Calculations on K4Cl3Br in Pmmm (under biaxial strain of -2.4% in the (010) plane) with PET-MAD-S 1.6 (machine-learned potential) yield a volume per atom of 27.1 Å^3/atom.
Calculations on Li2NbTaO6 in R3 with r²SCAN yield a theoretical minimum vertical band gap of 4.557 eV.
With GLLB-SC, we obtain for TaVSe5 in Pm (under biaxial strain of -1% in the (001) plane) a conduction-band effective mass of 1.60 mₑ.
Calculations on tetragonal WSi2 with GGA-PBEsol yield a volume per atom of 13.4 Å^3/atom. Experiment gives it a volume of 13.48 Å³/atom (diffraction).
Calculations on a free-standing 2D crystal of Zr2SSe2Te with r²SCAN yield an E_vac − EF of 5.13 eV.
Calculations on Li2Fe3TeO8 in P6_3mc (under biaxial strain of +4.5% in the (0001) plane) with GGA-PBE yield an εzz (z normal to the (0001) plane) of -3.048 %.
Calculations on InSc3O6 in R3 with DFT-LDA yield a theoretical minimum vertical band gap of 3.904 eV.
Calculations on VNbC in P2/m with DFT-LDA yield a formation energy per atom of -0.50 eV/atom.
Calculations on MoO2 in P-3m1 with r²SCAN+D3(BJ) yield a calculated density of 6.147 g cm⁻³, a mean nearest-neighbour distance of 2.036 angstrom, a cell length a of 2.903 angstrom, a cell length c of 4.736 angstrom and a minimum Mo–neighbor distance d_min of 2.036 angstrom. When MoO2 (monoclinic, P21/c) is measured, the density is 6.44 g/cm³.
Calculations on Ti4PtNi3Si4 in Pm (under biaxial strain of -2.4% in the (001) plane) with GGA-PBEsol yield a theoretical energy band gap of 0.00 eV.
Calculations on LuScSi2O7 in C2 (under biaxial strain of +3.6% in the (100) plane) with HSEsol yield a theoretical energy band gap of 6.45 eV.
Calculations on Al2AsP in R3m with PET-OMat-S (machine-learned potential) yield a formation energy per atom of -0.55 eV/atom.
Calculations on Nd2O3 in P-3m1 with GGA-PBEsol yield a calculated density of 7.714 g cm⁻³, a mean nearest-neighbour distance of 2.339 angstrom, a cell length a of 3.771 angstrom, a cell length c of 5.880 angstrom and an average distance from the Nd site to its 7 nearest neighbors of 2.429 angstrom. In the lab, it shows a density of 7.24 g/cm³ (293 K) and a = 3.83, c = 6 Å (trigonal A-type, ceramic, 2 K, neutron powder diffraction).
With GGA-PBEsol, we obtain for MnSe in P6_3/mmc (remark: not the ground state; doubtful) a cell length c of 5.684 angstrom. When it is measured, a = 3.87, c = 6.3 Å (NiAs type, powder, 4.2 K, neutron diffraction).
Calculations on Ni2CoSn in Fm-3m with PET-OMat-S (machine-learned potential) yield a lowest optical-branch frequency at the BZ center (negative for an imaginary mode) of 132.7 cm^-1.
With HSE, we obtain for HfVSe4 in Cmmm a maximum local spin moment of 1.785 μ_B.
With SCAN, we obtain for CoPt2NiSi2 in R3m (remark: doubtful: it includes the strain energy of another functional's geometry) a formation energy per atom of -0.22 eV/atom.
With GGA-PBE, we obtain for PtNi3Si4 in Amm2 a volume per atom of 12.6 Å^3/atom.
Calculations on WMo in Cmme (under biaxial strain of +3% in the (100) plane) with r²SCAN yield a cell length a of 3.098 angstrom, a length of lattice vector b of 4.614 angstrom, a cell length c of 9.217 angstrom, a calculated density of 14.10 g cm⁻³, a mean nearest-neighbour distance of 2.776 angstrom and a shortest Mo–neighbor distance in the first coordination shell of 2.776 angstrom.
Calculations on TaP in I4_1md with PET-OMAD-S (machine-learned potential) (remark: without LO-TO splitting) yield a maximum zone-center phonon frequency (no LO-TO splitting) of 394 cm^-1. When it is measured, the highest zone-centre phonon is 411 cm⁻¹ (single crystal, Raman at room temperature).
Calculations on AlB3N4 in Pmm2 (at 4.5 GPa) with PET-OMAD-S+D3(BJ) (machine-learned potential) yield a volume per atom of 8.8 Å^3/atom.
Calculations on AlB7N8 in P-6m2 (at 3 GPa) with PBE+D3 yield a theoretical minimum vertical band gap of 2.329 eV.
With GGA-PBE, we obtain for In4Sb3As in P-43m a cell length a of 6.524 angstrom, a calculated density of 5.378 g cm⁻³ and a mean nearest-neighbour distance of 2.778 angstrom.
Calculations on TaV2WO8 in Cmm2 (on the lattice of TaNb2WO8) with GGA-PBE yield a magnetization M of 0.26 μB per atom.
Calculations on CdHg3S3Te in P3m1 with GGA-PBEsol yield a volume per atom of 27.5 Å^3/atom.
With GGA-PBEsol, we obtain for In2GaScN4 in I-4 (biaxially strained by +2.4% in the (100) plane, cell otherwise fixed) a conduction-band effective mass of 0.25 mₑ.
With PET-OMAD-S (machine-learned potential), we obtain for a free-standing 2D crystal of Au2SO4 an in-plane ⟨Y2D⟩ of 32.16 N/m.
Calculations on AlZn in P4/mmm with r²SCAN yield a density of electronic states g(E) within roughly 0.2 eV on either side of the Fermi level of 0.368 states/eV per atom and an average vF of 14.30 10⁵ m/s.
With r²SCAN, we obtain for InB3N4 in P-43m a conduction-band effective mass of 0.83 mₑ.
Calculations on cubic perovskite CsHgF3 in Pm-3m with PBE+SOC yield a volume per atom of 19.6 Å^3/atom. Experimentally, it has a volume of 19.09 Å³/atom (diffraction).
With PBE+D3(BJ), we obtain for ZnHgI4 in P-4m2 (under biaxial strain of +2.4% in the (001) plane) a lowest optical-branch frequency at the BZ center (negative for an imaginary mode) of 15.96 cm^-1.
Calculations on Cd4Te3Se in P-43m (+1.8% [001]/[110] shear strain) with HSE06@PBE yield a theoretical energy band gap of 1.28 eV.